First-principles data

Na2O (Fm-3m) by r2SCAN meta-GGA → volume per atom 13.8 Å3/atom [expt.: volume 14.25 Å³/atom (diffraction)]
CaGdTi2O6 (Pmn21) by r2SCAN meta-GGA → volume per atom 11.4 Å3/atom
Cu2(OH)3Cl (C2/m) by r2SCAN meta-GGA → volume per atom 10.5 Å3/atom [expt.: Cu2(OH)3Cl (P21/c): volume 10.45 Å³/atom (diffraction)]
RaLaMn2O5 (Pmc21) by r2SCAN meta-GGA → volume per atom 14.2 Å3/atom
MnRhPd (P4/nmm) by r2SCAN meta-GGA → volume per atom 14.2 Å3/atom
antifluorite Rb2Se by r2SCAN meta-GGA → volume per atom 43.5 Å3/atom [expt.: volume 42.97 Å³/atom (diffraction)]
InOF (Pbcm) by r2SCAN meta-GGA → volume per atom 12.6 Å3/atom [expt.: InOF (Fddd): volume 12.48 Å³/atom (diffraction)]
MgThF6 (R-3) by r2SCAN meta-GGA → volume per atom 15.9 Å3/atom